First-principles data

Task: estimate the r2SCAN+D4 result for trigonal MoBTe3 (space group P-3m1).
Answer: formation energy -0.13 eV per atom

Task: estimate the r2SCAN+rVV10 result for rhombohedral LaLi3S2I2 (space group R-3m).
Answer: formation energy -1.72 eV per atom

Q: What does linear response in r2SCAN give for InSb2O6 (space group P-31m)?
A: The electron-phonon coupling λ in r2SCAN is 1.77.

Q: What does r2SCAN+rVV10, from the Fermi surface give for trigonal Pt3IrSr4 (space group P-3m1)?
A: The mean plasma frequency is 3.05 eV.

Task: estimate the HSE06, of the electrons alone, at long wavelengths result for Rb2Sn2O3 (space group R-3m).
Answer: birefringence 0.123 and refractive index 2.040

Q: What does DFT-r2SCAN give for orthorhombic TeOF2 (space group Cmcm)?
A: The computed band gap is 3.89 eV.

Task: estimate the r2SCAN+D3 result for rhombohedral Bi2Se3 (space group R-3m).
Answer: formation energy -0.44 eV per atom
Experiment gives it a formation enthalpy of -33.5 kcal/mol (298 K, high-temperature calorimetry).

Task: estimate the DFT-r2SCAN result for tetragonal ThHoSbO2 (space group P4/mmm).
Answer: formation energy -3.04 eV per atom

Q: What does DD-RSH-CAM give for pyrochlore AlF3?
A: The computed excess of the least direct gap over the band gap by DD-RSH-CAM is 0.42 eV.

Task: estimate the rev-vdW-DF2 result for trigonal SnPbI4 (space group P3m1).
Answer: magnetic moment 0.00 μB per atom

Q: What does DFT-r2SCAN give for rhombohedral BaSeO3 (space group R3m)?
A: The volume is 16.8 Å³ per atom.

Task: estimate the DFT-r2SCAN result for antiperovskite SnMn3N.
Answer: formation energy -0.33 eV per atom

Task: estimate the DFT-r2SCAN result for tetragonal LiBO2 (space group P41212).
Answer: volume 7.2 Å³ per atom
As measured, LiBO2 (P21/c) has a volume of 9.26 Å³/atom (diffraction).

Task: estimate the DFT-r2SCAN result for orthorhombic Cs2O2 (space group Immm).
Answer: formation energy -1.14 eV per atom
Experimentally, it has a formation enthalpy of -497.87 kJ/mol (298.15 K).

Q: What does DFT-r2SCAN give for tetragonal AuZr2H2 (space group I4/mmm)?
A: The volume is 13.5 Å³ per atom.

Task: estimate the G0W0@r2SCAN, before the exciton result for tetragonal VZnAgO4 (space group I-4).
Answer: computed band gap by G0W0, before the exciton 4.18 eV

Task: estimate the DFT-PBEsol result for cubic ScYS2 (space group Fd-3m).
Answer: formation energy -2.07 eV per atom

Q: What does GW (G0W0@r2SCAN) give for trigonal ZrBa2Si2O8 (space group P-3)?
A: The computed band gap is 6.62 eV.

Task: estimate the DFT-PBEsol result for SrAl3Si (space group P4/mmm).
Answer: logarithmic mean energy of the phonons that couple 17.4 meV, London penetration depth without defects 51 nm, coherence length without defects 275 nm, spread of the superconducting gap over the Fermi surface 37 % and product of λ and the phonons' mean square energy 323 meV²

Task: estimate the DFT-r2SCAN result for cubic PaB6 (space group Pm-3m).
Answer: computed band gap 0.00 eV

Task: estimate the AMSET without the carriers' screening of phonons (r2SCAN's bands fitted to HSE06's, with spin-orbit coupling) result for orthorhombic SiP2 (space group Pnma) (temperature: 300, bands: hse06, carriers: holes, doping: 19).
Answer: Seebeck coefficient with 10¹⁹ holes per cm³ at 300 K by AMSET 414 μV/K

Q: What does DFT-r2SCAN give for BaNiO3-type TiBaSe3?
A: The volume is 26.3 Å³ per atom.

Q: What does r2SCAN+rVV10 give for rhombohedral ZrCaF6 (space group R-3)?
A: The density is 3.21 g/cm³ and the cohesive energy is 5.81 eV/atom.

Task: estimate the DD-r2SCANH with spin-orbit coupling result for tetragonal AlInAg2Te4 (space group I-4).
Answer: computed band gap 1.50 eV

Task: estimate the DFT-r2SCAN result for CaMoB4 (space group P6/mmm).
Answer: phonon-limited resistivity at 300 K 14.8 μΩ cm

Task: estimate the DFT-r2SCAN result for orthorhombic Al2MgCa2 (space group Immm).
Answer: width of the hyperbolic range of photon energy 0.00 eV, chroma C* 7, lightness L* 85, redness a* 2, yellowness b* 7 and least plasma energy over polarisations 3.12 eV

Task: estimate the DFT-r2SCAN result for Cs2TlBiH2 (space group Imm2).
Answer: magnetic moment 0.00 μB per atom

Task: estimate the rev-vdW-DF2 result for SbI (space group C2/m).
Answer: magnetic moment 0.00 μB per atom

Q: What does DFT-r2SCAN give for orthorhombic In2Zr (space group Cmmm)?
A: The density is 8.00 g/cm³, the energy above competing phases is -20 meV/atom and the states at Fermi level is 0.35 per eV per atom.

Task: estimate the DFT-HSE06 result for rhombohedral Ba5Se3Cl4 (space group R-3m).
Answer: computed band gap 3.72 eV

Q: What does r2SCAN+rVV10 give for orthorhombic CoSeBr (space group Pmmn) (remark: the magnetic order is undecided)?
A: The largest atomic moment is 0.08 μB, the magnetisation is 0.00 T, the size of the spin polarisation at Fermi level is 56 % and the lead of parallel spins over the best other order is 0.0 meV per magnetic atom.

Task: estimate the DFT-PBE result for trigonal Co2MgLiP2 (space group P-3m1).
Answer: formation energy -0.54 eV per atom